DFT results

* MnCoPd3Ni3 (P4mm): r²SCAN lattice parameter a 3.740 Å, c lattice constant 7.321 Å
* FeCu2Al4 (R-3m): r²SCAN lattice parameter a 4.080 Å, c lattice constant 19.74 Å, calculated density 5.094 g cm⁻³, average nearest-neighbor distance ⟨d$_{NN}$⟩ 2.444 Å, separation of the closest pair of atoms 2.427 Å
* Mg$_2$ZnWO$_6$ (R3), calcium incorporated on the magnesium sublattice (Ca$_{Mg}$) (site 2 of 2), 1 in every 8 substituted: r²SCAN lattice parameter a 5.215 Å, c lattice constant 13.96 Å, mean distance between the dopant and its 6 nearest neighbours 2.262 Å, relative change in volume per atom 3.024 %
* Zn7S5SeTe (R3m): r²SCAN lattice parameter a 3.911 Å, c lattice constant 67.32 Å
* Ta$_2$CrFe (Fm$\bar{3}$m), nickel incorporated on the iron sublattice (Ni$_{Fe}$), 1 in every 8 substituted: r²SCAN (remark: doubtful) lattice parameter a 6.118 Å, mean distance between the dopant and its 8 nearest neighbours 2.660 Å, relative change in volume per atom 0.488 %
* CePd2Al3 (P6/mmm): GGA-PBEsol lattice parameter a 5.381 Å, c lattice constant 4.202 Å [experimental value: a = 5.452, c = 4.213 Å (diffraction)]
* CuZn15 (P-6m2): r²SCAN lattice parameter a 5.509 Å, c lattice constant 8.392 Å
* Ba$_2$LaTaO$_6$ (R$\bar{3}$), cesium incorporated on the barium sublattice (Cs$_{Ba}$), doped with 7.14% cesium: r²SCAN lattice parameter a 6.156 Å, c lattice constant 14.88 Å, mean distance between the dopant and its 3 nearest neighbours 3.039 Å, relative change in volume per atom 0.517 %
* NiAs-type NbS: r²SCAN lattice parameter a 3.297 Å, c lattice constant 6.631 Å [experimental value: a = 3.32, c = 6.46 Å (NiAs type, 298 K)]
* Hf$_2$Zn (I4/mmm), titanium incorporated on the hafnium sublattice (Ti$_{Hf}$), 1 in every 18 substituted: r²SCAN lattice parameter a 3.220 Å, c lattice constant 11.19 Å, mean distance between the dopant and its 12 nearest neighbours 3.021 Å, relative change in volume per atom -0.928 %
* MgTaRuIr (F$\bar{4}$3m): r²SCAN lattice parameter a 6.235 Å
* Sc2In2Al3N7 (R-3m): r²SCAN lattice parameter a 3.090 Å, c lattice constant 53.01 Å